Computed values

Calculations on Sr2MgPd4Al3 (P-4m2) with r2SCAN meta-GGA yield a compression modulus of 79 GPa. With r2SCAN meta-GGA, we obtain for In$_2$ZnBa$_8$ (C2/m, No. 12) a compression modulus of 14 GPa. Calculations on Co$_4$YSi (P-6m2, No. 187) with r2SCAN meta-GGA yield a compression modulus of 148 GPa. With r2SCAN meta-GGA, we obtain for Ti2IrB2 (P4/mbm) a compression modulus of 261 GPa. Calculations on Sn$_3$MgSe$_4$ (R-3m, No. 166) with r2SCAN+rVV10 yield a compression modulus of 58 GPa. Calculations on Hf$_4$BaS$_8$ (R-3m, No. 166) with r2SCAN+rVV10 yield a compression modulus of 45 GPa. With r2SCAN+rVV10, we obtain for C$_{17}$H$_{12}$ClNO (P-1, No. 2) a compression modulus of 12 GPa. With r2SCAN meta-GGA, we obtain for RhCo$_2$Ti$_3$ (P4/mmm, No. 123) a compression modulus of 177 GPa. Calculations on Y$_3$C$_2$ (P-3m1, No. 164) with r2SCAN+rVV10 yield a compression modulus of 58 GPa. Calculations on orthorhombic carnegieite AlNaSiO$_4$ with r2SCAN meta-GGA yield a compression modulus of 60 GPa. Experiment gives AlNaSiO4 (calcium ferrite type, Pnma) a bulk modulus of 185 GPa (polycrystal, third-order Birch-Murnaghan fit, K' refined, diamond anvil cell XRD). Calculations on Al$_4$PdSi (R-3m, No. 166) with r2SCAN meta-GGA yield a compression modulus of 99 GPa. Calculations on YMg3Ag2 (P6/mmm) with r2SCAN meta-GGA yield a compression modulus of 59 GPa. With r2SCAN meta-GGA, we obtain for Ba$_3$H$_2$As$_4$O$_{14}$ (C2/c, No. 15) a compression modulus of 44 GPa. Calculations on ZrSe$_2$S (P2$_1$/m, No. 11) with r2SCAN+rVV10 yield a compression modulus of 37 GPa. With r2SCAN+rVV10, we obtain for InBr (Cmcm, No. 63) a compression modulus of 21 GPa. Calculations on Ge19P4Br4 (P-43n) with r2SCAN meta-GGA yield a compression modulus of 76 GPa. With r2SCAN meta-GGA, we obtain for Ni$_6$Ge$_2$Si (P-62m, No. 189) a compression modulus of 186 GPa. With r2SCAN meta-GGA, we obtain for La2Au4AlGe3 (P-4m2) a compression modulus of 101 GPa. Calculations on Ca2PtAuN (P4/mmm) with r2SCAN meta-GGA yield a compression modulus of 86 GPa. Calculations on Ca2Ga2Sn2O9 (Pbcn) with r2SCAN meta-GGA yield a compression modulus of 127 GPa. Calculations on AgInTe2 (Pna21) with r2SCAN+rVV10 yield a compression modulus of 44 GPa. Measurements on AgInTe2 (chalcopyrite, I-42d) find a bulk modulus of 29.6 GPa. With r2SCAN meta-GGA, we obtain for CaZr2Zn6 (P6/mmm) a compression modulus of 89 GPa. Calculations on La$_2$Pb$_4$O$_7$ (P-1, No. 2) with r2SCAN+rVV10 yield a compression modulus of 33 GPa. Calculations on UIr2 (Fd-3m) with r2SCAN meta-GGA yield a compression modulus of 213 GPa. Calculations on PtRh$_5$W$_2$ (Amm2, No. 38) with r2SCAN meta-GGA yield a compression modulus of 311 GPa. With r2SCAN+rVV10, we obtain for NiTe$_2$ (P6$_3$mc, No. 186) a compression modulus of 49 GPa. Experiment gives NiTe2 (P-3m1) a bulk modulus of 53.3 GPa (synchrotron powder XRD at room temperature). With r2SCAN meta-GGA, we obtain for Nb2IrAu (P4/mmm) a compression modulus of 223 GPa. Calculations on ordered SnSe$_{1.5}$S$_{0.5}$ (Pm, No. 6) with r2SCAN+rVV10 yield a compression modulus of 33 GPa. Calculations on In$_3$AsTe$_3$ (Cm, No. 8) with r2SCAN+rVV10 yield a compression modulus of 34 GPa. With r2SCAN meta-GGA, we obtain for VCaTeO$_6$ (P-31c, No. 163) a compression modulus of 111 GPa. Calculations on Rb$_2$Te$_2$ (Pbam, No. 55) with r2SCAN+rVV10 yield a compression modulus of 17 GPa. Calculations on Sn$_2$FeZnO$_6$ (P1, No. 1) with r2SCAN+U yield a compression modulus of 161 GPa.